Calculated properties

| formula | space group | theory | V/N [Å³/atom] | experiment |
|---|---|---|---|---|
| TlTaS<sub>3</sub> | Pnma, orthorhombic | DFT (PBEsol) | 22.4 | volume 22.97 Å³/atom (diffraction) |
| α-Cd3P2 | P42/nmc | PBE0 | 23.9 | Cd3P2 (Pn-3m): volume 22.25 Å³/atom (diffraction) |